Calculated properties

Task: estimate the PET-OMat-S (machine-learned potential) result for Al2N (space group I41/amd) (remark: without LO-TO splitting).
Answer: maximum zone-center phonon frequency (no LO-TO splitting) 692 1/cm

Q: What does PET-OMAD-S (machine-learned potential) give for LiGaS2 (space group I-42d) (remark: without LO-TO splitting)?
A: The maximum zone-center phonon frequency (no LO-TO splitting) is 384 1/cm.

Task: estimate the PET-OMAD-S (machine-learned potential) result for nickeline (NiAs) (space group P63/mmc) (pressurized to 4 GPa) (remark: without LO-TO splitting).
Answer: maximum zone-center phonon frequency (no LO-TO splitting) 314 1/cm

Q: What does GGA-PBE give for δ′-NbN (space group P63/mmc) (remark: without LO-TO splitting)?
A: The maximum zone-center phonon frequency (no LO-TO splitting) is 636 1/cm.

Task: estimate the r²SCAN result for B2 MgLa (space group Pm-3m) (+2% uniaxial strain along [001]) (remark: without LO-TO splitting).
Answer: maximum zone-center phonon frequency (no LO-TO splitting) 199 1/cm

Q: What does PET-OMAD-S+D3(BJ) (machine-learned potential) give for InAlO3 (space group R3m) (remark: without LO-TO splitting)?
A: The maximum zone-center phonon frequency (no LO-TO splitting) is 655 1/cm.

Q: What does PET-OMAD-S (machine-learned potential) give for ScPd2Ga (space group Fm-3m) (remark: without LO-TO splitting)?
A: The maximum zone-center phonon frequency (no LO-TO splitting) is 234 1/cm.

Q: What does GGA-PBEsol give for NiAs-type SnCu (space group P63/mmc) (at 6 GPa) (remark: without LO-TO splitting)?
A: The maximum zone-center phonon frequency (no LO-TO splitting) is 268 1/cm.

Q: What does GGA-PBEsol give for zinc-blende CdTe (space group F-43m) (remark: without LO-TO splitting)?
A: The maximum zone-center phonon frequency (no LO-TO splitting) is 142 1/cm.
When it is measured, the highest zone-centre phonon is 141 cm⁻¹ (Raman scattering).

Task: estimate the PET-OMAD-S (machine-learned potential) result for BaMg2P2 (space group P-3m1) (remark: without LO-TO splitting).
Answer: maximum zone-center phonon frequency (no LO-TO splitting) 292 1/cm

Task: estimate the PET-OMAD-S (machine-learned potential) result for gamma-TiAl (space group P4/mmm) (-3% biaxial strain in the (001) plane) (remark: without LO-TO splitting).
Answer: maximum zone-center phonon frequency (no LO-TO splitting) 301 1/cm

Task: estimate the r²SCAN result for Ti2PtAl (space group P4/mmm) (remark: without LO-TO splitting).
Answer: maximum zone-center phonon frequency (no LO-TO splitting) 321 1/cm

Q: What does PET-OMAD-S (machine-learned potential) give for CsInSe2 (space group I4/mcm) (remark: without LO-TO splitting)?
A: The maximum zone-center phonon frequency (no LO-TO splitting) is 225 1/cm.

Task: estimate the GGA-PBEsol result for RuTi2C2N (space group P-3m1) (remark: without LO-TO splitting).
Answer: maximum zone-center phonon frequency (no LO-TO splitting) 637 1/cm

Task: estimate the GGA-PBE result for CsCl-type ZnY (remark: without LO-TO splitting).
Answer: maximum zone-center phonon frequency (no LO-TO splitting) 139 1/cm

Q: What does GGA-PBEsol give for HfZrTiN3 (space group I4mm) (remark: without LO-TO splitting)?
A: The maximum zone-center phonon frequency (no LO-TO splitting) is 626 1/cm.